1. cubic Sr(NO3)2 [Pa-3, cubic]: DFT-PBEsol ε(0) 6.3; vs measured: static permittivity 5.17 (Sr(NO3)2 structure, polycrystal, 298 K)
2. orthorhombic perovskite NdScO3: DFT (r2SCAN) ε(0) 23.9; vs measured: static permittivity 27 (perovskite, polycrystal)
3. monazite SmPO4: hybrid DFT (HSE06) ε(0) 11.3; vs measured: static permittivity 11.1 (ceramic, at microwave frequency)
4. tetragonal AgGaS2: r2SCAN+D4 ε(0) 8.9; vs measured: static permittivity 8.37 (chalcopyrite)
5. orthorhombic BaMgF4 [Cmc2_1, orthorhombic]: hybrid DFT (HSE06) ε(0) 11.9; vs measured: BaMgF4 (Cmc21): static permittivity 10 (film)
6. columbite CoNb2O6: r2SCAN+D3, with HSE06's ε∞ ε(0) 24.1; vs measured: static permittivity 21.4 (298 K, component 22, at 5-500 kHz)
7. LiMgPO4 [Pnma]: r2SCAN0 ε(0) 6.9; vs measured: static permittivity 6.4 (ceramic, sintered at 950 °C)
8. α-KNO3: DFT-PBE ε(0) 5.0; vs measured: static permittivity 5 (298 K, at 60 MHz)
9. green phase BaY2CuO5: revPBE+D3 ε(0) 20.8; vs measured: static permittivity 8.29 (ceramic, at 1 MHz and 10 MHz, sintered density 5.04 g/cm3)
10. monoclinic Nd2Ti2O7 [P2_1, monoclinic]: revPBE+D3 ε(0) 38.7; vs measured: static permittivity 36.5 (ceramic, at 9.1 GHz)
11. 3R-CuAlO2: r2SCANh ε(0) 8.6; vs measured: static permittivity 9.3 (single crystal, in the basal plane, infrared reflectance and fringe fit)
12. ferroelectric LiNbO3 [R3c, rhombohedral]: B3LYP ε(0) 36.7; vs measured: static permittivity 28 (single crystal, along polar axis)
13. cubic spinel CdCr2O4: revPBE ε(0) 12.3
14. hexagonal Ba3ZnSb2O9 [P6_3/mmc, hexagonal]: DFT (r2SCAN) ε(0) 19.8; vs measured: static permittivity 13 (ceramic, at 7.7 GHz)
15. NaClO3 [P213]: DFT (r2SCAN) ε(0) 5.1; vs measured: static permittivity 5.76 (301 K, at 1 kHz, constant stress)
16. zinc-blende AlP: r2SCAN+D3 ε(0) 9.4; vs measured: static permittivity 9.8 (300 K)
17. rutile ZnF2 [P42/mnm]: revPBE+D3 ε(0) 8.5
18. magnesite (MgCO3) [R-3c, rhombohedral]: HSE06+D3 ε(0) 6.5; vs measured: static permittivity 8.1 (291 K, at 0.2 MHz)
19. tetragonal spinel LiZnNbO4 [P4322]: RPBE ε(0) 19.9; vs measured: static permittivity 15.6 (powder, microwave dielectric measurement)
20. MgAl2O4 spinel [Fd-3m, cubic]: revPBE+D3 ε(0) 8.2; vs measured: static permittivity 8.6 (spinel)
21. 2H-SnS2: PBE0 ε(0) 10.9; vs measured: static permittivity 17.8 (in the basal plane)
22. monoclinic Ba3V4O13 [C2/c, monoclinic]: B3LYP (remark: it relaxed far from the starting structure) ε(0) 10.3; vs measured: static permittivity 9.6 (polycrystal, microwave dielectric measurement)
23. ZrO2 [P42/nmc]: B3LYP ε(0) 84.2; vs measured: static permittivity 26 (tetragonal, ceramic, 298 K, at 100 kHz)
24. kotoite (Mg3(BO3)2): DFT-PBE ε(0) 7.8; vs measured: static permittivity 7.2 (powder, microwave dielectric measurement)
25. tetragonal BaO2: DFT (LDA) ε(0) 14.2; vs measured: static permittivity 10.7 (298 K, at 2 MHz)
26. fergusonite LaNbO4 [C2/c]: HSE06+D3 ε(0) 22.1; vs measured: static permittivity 19.3 (microwave dielectric ceramic)
27. GaN: DFT (LDA) ε(0) 10.0; vs measured: static permittivity 10 (wurtzite, average)
28. Y3Fe5O12 [Ia-3d]: B3LYP ε(0) 18.9; vs measured: static permittivity 15 (garnet, commercial microwave garnet)
29. cristobalite-type BPO4 [I-4, tetragonal]: DFT (LDA) ε(0) 4.8
30. wolframite-type MgWO4 [P2/c, monoclinic]: r2SCAN+D3 ε(0) 13.1; vs measured: static permittivity 18 (298 K, component eps11, 5-500 kHz)
31. chalcopyrite CdSiAs2: PBE+D3 ε(0) 15.8
32. Ba5Ta4O15 [P-3m1]: DFT-PBE ε(0) 54.2; vs measured: static permittivity 30 (ceramic, microwave frequency)